First-principles data

Compound & Symmetry & System & Theory & Remark & Result & lab value \\
\hline
CoNbTe2 & No. 14 & - & PBE+D3(BJ) & - & ΔHf -0.37 eV per atom & - \\
IrO2 & No. 205 & (001)-oriented surface, 9.7 Å film & GGA-PBEsol & - & work function Φ 5.51 eV & - \\
SnZnN2 & No. 160 & neutral Sn vacancy (V_Sn), 28-atom cell & RPBE & doubtful: the moment doesn't fit the electron count, so bands are partly filled on this k-mesh & net spin magnetisation per cell 1.699 Bohr magnetons; maximum spin magnetic moment on a single atom 1.073 Bohr magnetons & - \\
Ga4PN3 & No. 215 & - & PET-MAD-S 1.6+D3(BJ) (machine-learned potential) & - & energy of mixing ΔE_mix (reference states: GaN and GaP, both in space group F-43m) 209.4 meV atom⁻¹ & - \\
LuLa5O9 & No. 8 & N substituting for O (N_O) (site 2 of 9), 11.1% N & GGA-PBEsol & - & a-axis length 13.63 Å; lattice parameter b 3.839 Å; length of lattice vector c 9.064 Å; mean dopant-site bond length (CN = 4) 2.456 Å; atomic volume change ΔΩ/Ω0 0.523 % & - \\
body-centered cubic V & - & (110)-oriented surface, 4.2 Å film & GGA-PBEsol & - & work function Φ 4.76 eV & V (Im-3m): work function 4.3 eV \\
Cd2SnSe2Te & No. 156 & (11-20)-oriented surface, 4.2 Å film & GGA-PBEsol & - & surface energy per unit area 0.20 J/m² & - \\
Al3NiRu & No. 107 & (110)-oriented surface, 4.4 Å film & r²SCAN & - & work function Φ 4.66 eV & - \\
BiSb5Te9 & No. 8 & freestanding sheet, 1 layer & PBE+D3(BJ) & - & mean nearest-neighbour distance 3.024 Å; vertical distance between the top and bottom atoms 7.494 Å; a-axis length 4.253 Å; lattice parameter b 22.14 Å & - \\
CrF2 & No. 14 & (001)-oriented surface, 7.1 Å film & r²SCAN & - & maximum spin magnetic moment on a single atom 3.806 Bohr magnetons & - \\
NbTaPdS6 & No. 8 & freestanding sheet, 1 layer & PET-MAD-S 1.6 (machine-learned potential) & doubtful: it includes the strain energy of another functional's geometry & ΔHf -0.98 eV per atom & - \\
ordered PtGe0.5Si0.5 & No. 51 & - & GGA-PBEsol & - & density of electronic states g(E) within roughly 0.4 eV on either side of the Fermi level 0.190 states/eV per atom & - \\
AlInSc3N5 & No. 8 & - & GGA-PBEsol & - & effective mass of electrons 0.60 m_0 & - \\
NiCoBeGe & No. 216 & - & MACE-MPA-0 (machine-learned potential) & - & speed of sound (longitudinal, polycrystalline) 6.017 km/s; aggregate shear-wave velocity VS 2.880 km/s; Debye temperature from elastic constants 440.8 K & - \\
In2TeSe & Pmn21 & - & PBE0@PBE & - & computed bandgap 1.76 eV & - \\
TiCoLi2O4 & No. 12 & (010)-oriented surface, 5.9 Å film & r²SCAN & doubtful: it includes the strain energy of another functional's geometry & surface energy per unit area 1.41 J/m² & - \\
InS & - & freestanding sheet & GGA-PBE & - & computed bandgap 1.97 eV & - \\
SnMoS4 & P-6m2 & Nb substituting for Mo, 1 in 4 & r2SCAN+rVV10 & doubtful: it includes the strain energy of another functional's geometry & ΔE_sub -1.20 eV & - \\
Zn2CuAg & No. 123 & (110)-oriented surface, 8.5 Å film & PBE+D3 & doubtful: it includes the strain energy of another functional's geometry & surface energy per unit area 1.61 J/m² & - \\
wurtzite-derived MoZn3N4 & - & - & PBEsol+U & - & hole effective mass (harmonic mean over directions) 1.509 m_0 & - \\
PtPdTe2 & No. 160 & - & revPBE & - & density of electronic states g(E) within roughly 0.2 eV on either side of the Fermi level 0.491 states/eV per atom; mean Fermi speed 7.971 10⁵ m/s & - \\
NbScSi2 & No. 31 & - & PET-OMAD-S+D3(BJ) (machine-learned potential) & - & softest optical mode frequency at q = 0 (negative if unstable) 149.4 1/cm & - \\
NbNiO4 & No. 13 & (001)-oriented surface, 7.5 Å film & HSE & - & magnetic moment per atom 0.17 μB per atom & - \\
NbTi2ZrN4 & No. 160 & - & MACE-MPA-0 (machine-learned potential) & - & elastic stiffness coefficient c44 164.6 GPa; polycrystalline Poisson's ratio ν (Hill average) 0.295; speed of sound (longitudinal, polycrystalline) 8.147 km/s; aggregate shear-wave velocity VS 4.391 km/s; Debye temperature from elastic constants 664.8 K & - \\
NaGeN & No. 186 & (11-20)-oriented surface, 9.3 Å film & HSE & - & electron affinity 1.95 eV & - \\
Ag3Cu5 & No. 139 & - & GGA-PBEsol & doubtful: the cell and its end members may not have kept one structure & mixing enthalpy (reference states: Ag and Cu, both in space group Fm-3m) 108.3 meV atom⁻¹ & - \\
WTiS2Se2 & Cm & - & DFT-LDA & - & density of electronic states g(E) within roughly 0.2 eV on either side of the Fermi level 0.451 states/eV per atom & - \\
Hf2CSn MAX phase & - & neutral Sn on the Hf site (Sn_Hf), 32-atom cell & r²SCAN & - & density of electronic states g(E) within roughly 0.4 eV on either side of the Fermi level 0.309 states/eV per atom & - \\
TaAu3S2Te2 & No. 35 & Mo substituting for Ta (Mo_Ta), under -0.8% of biaxial strain in the (010) plane (on the ordered crystal's own axes), 1 in 4 & GGA-PBE & doubtful: it includes the strain energy of another functional's geometry & ΔE_sub 2.08 eV & - \\
RuFe2Ni & P4/mmm & (110) surface, 4.2 Å film & LDA (VWN) & - & magnetic moment per atom 1.70 μB per atom & - \\
GaAlIn2O6 & No. 8 & - & PBE+D3(BJ) & - & effective mass of electrons 0.23 m_0 & - \\
cubic SrF2 & No. 225 & Ag substituting for Sr (Ag_Sr), 1 in 8 & DFT-LDA & - & net spin magnetisation per cell 1 Bohr magnetons; maximum spin magnetic moment on a single atom 0.562 Bohr magnetons & - \\